Computed values

## ZrIr3B2 (P6/mmm), on the lattice of ZrCo3B2
GGA-PBE results
DOS near EF (about ±0.2 eV): 0.345 states/eV per atom

## In6TeSe2S3 (Cm)
RPBE+D3 results
remark: doubtful: it includes the strain energy of another functional's geometry
formation energy: -0.5 eV atom⁻¹

## Ni7Au (Fm-3m), +1.5% shear strain between [110] and [001]
EAM (force field) results
E_strained − E_unstrained: 0.822 meV per atom
stress in shear: 1.508 GPa

## MgZnO2 (C2/m), at 10 GPa
r2SCAN meta-GGA results
calculated lowest direct band-gap energy E_dir: 3.471 eV
measured: MgZnO2 (alloy, P63mc): band gap 4.5 eV (film)

## ScCd3C (Pm-3m)
PET-OMat-S (machine-learned potential) results
bulk elastic modulus: 57 GPa

## Mo6TlTe8 (R-3), on the lattice of Mo6TlSe8
GGA-PBEsol results
DOS near EF (about ±0.4 eV): 0.423 states/eV per atom

## silicon-III
SCC-DFTB (tight binding) results
average volume per atom: 19 Å³/atom
measured: volume 18.26 Å³/atom (diffraction)

## beta-K2CO3 (C2/c)
mBJ results
calculated Eg: 7.4 eV

## spinel Y2CdS4 (Fd-3m), +3% biaxial strain in the (001) plane
GGA-PBEsol results
directional harmonic mean hole mass ⟨1/mh*⟩⁻¹: 0.529 m₀
E_strained − E_unstrained: 9.807 meV per atom
average in-plane stress (tensile positive): 2.123 GPa

## YSc2InN4 (Pmm2), +1.6% biaxial strain in the (001) plane
HSEsol results
calculated lowest direct band-gap energy E_dir: 1.745 eV

## BNbC2 (P3m1)
r2SCAN meta-GGA results
DOS near EF (about ±0.2 eV): 0.459 states/eV per atom

## CdSnS2 (P4mm)
DFT-LDA results
average Fermi velocity: 4.494 10⁵ m/s

## B2 cobalt aluminide (Pm-3m), +0.5% biaxial strain in the (110) plane
r2SCAN meta-GGA results
lowest Γ-point phonon frequency excluding acoustic modes (imaginary reported as negative): 338.2 1/cm

## forsterite (Mg2SiO4) (Pnma), +1.5% uniaxial strain along [100], other dimensions held
r2SCAN meta-GGA results
electron effective mass: 0.42 m₀

## PbZrO3 (PZO) (Amm2)
GGA-PBE results
unit-cell parameter a: 4.163 Å
unit-cell parameter b: 5.924 Å
c-axis length: 6.081 Å
ρ_calc: 7.672 g/cm³
avg. NN distance rNN: 2.110 Å
measured: a = 4.134, b = 5.89, c = 5.897 Å (diffraction, on the paper's own axes); PbZrO3 (Pbam): density 8.3 g/cm³

## C15 NaPt2 (Fd-3m)
AM05 results
polycrystalline P-wave velocity: 4.306 km/s
transverse wave speed cT in a polycrystalline solid: 2.433 km/s
elastic Debye temperature θD: 311.1 K